compound; space group; case; functional; result; experiment
Y4Bi3Sb; Pm-3m, no. 221; -; r2SCAN; lowest optical phonon at the zone centre (negative if imaginary) 52.41 cm⁻¹; -
C; -; sheet; PBEsol; lowest optical phonon at the zone centre (negative if imaginary) 874.9 cm⁻¹; -
anatase HfO2; I4_1/amd, no. 141; -1% isotropic strain within the (001) plane; vdW-DF; lowest optical phonon at the zone centre (negative if imaginary) 110.4 cm⁻¹; -
Al2NP; R3m, no. 160; -1.5% isotropic strain within the (0001) plane; PBE; lowest optical phonon at the zone centre (negative if imaginary) 151.0 cm⁻¹; -
InSc5N6; P-3m1, no. 164; -; MACE-MPA-0 (machine-learned potential); lowest optical phonon at the zone centre (negative if imaginary) 82.52 cm⁻¹; -
ZrN; P6_3/mmc, no. 194; -; PBEsol; lowest optical phonon at the zone centre (negative if imaginary) 179.7 cm⁻¹; -
HfSSe; P3m1, no. 156; ε = +1.5% along [1-100], all other strain components zero; PBE+D3(BJ); lowest optical phonon at the zone centre (negative if imaginary) 106.7 cm⁻¹; -
quartz-type BPO4; P3_121, no. 152; -; PBEsol; "lowest optical phonon at the zone centre (negative if imaginary) 87.49 cm⁻¹; mean electronic relative permittivity 2.824; long-wavelength refractive index (mean over directions) 1.681; birefringence (extraordinary less ordinary index) 0.017"; "refractive index 1.642 (quartz type, at 589 nm); BPO4 (I-4): size of the birefringence 0.0052 (at 1014 nm); BPO4 (tetragonal I-4): electronic permittivity 2.7 (single crystal, in the basal plane, 300 K, FTIR reflectivity)"
ZrMn4Al8; I4/mmm; -; MACE-MPA-0 (machine-learned potential); lowest optical phonon at the zone centre (negative if imaginary) 87.61 cm⁻¹; -
CdZn2SSe2; P3m1, no. 156; -; PBEsol; lowest optical phonon at the zone centre (negative if imaginary) 41.36 cm⁻¹; -
NaNbS2; P6_3/mmc, no. 194; biaxially strained by -3.6% in the (10-10) plane, cell otherwise fixed; PET-MAD-S 1.6 (machine-learned potential); lowest optical phonon at the zone centre (negative if imaginary) 67.39 cm⁻¹; -
Cd2ZnTe3; I-4m2, no. 119; ε_[001] = -3%, uniaxial; r2SCAN; lowest optical phonon at the zone centre (negative if imaginary) 36.19 cm⁻¹; -
perovskite BaSnO3; -; ε_[110] = +1.5%, uniaxial; rigid-ion Morse (force field); lowest optical phonon at the zone centre (negative if imaginary) 134.4 cm⁻¹; -
ferroelectric LiTaO3; R3c; +2.25% biaxial strain in the (0001) plane, other dimensions held; PET-MAD-S 1.6+D3(BJ) (machine-learned potential); lowest optical phonon at the zone centre (negative if imaginary) 136.3 cm⁻¹; -
Zn2InN; Cmcm, no. 63; -; PET-MAD-S 1.6 (machine-learned potential); lowest optical phonon at the zone centre (negative if imaginary) -49.82 cm⁻¹; -
MgZn3S4; P3m1, no. 156; -0.75% isotropic strain within the (0001) plane; PBEsol; lowest optical phonon at the zone centre (negative if imaginary) 49.94 cm⁻¹; -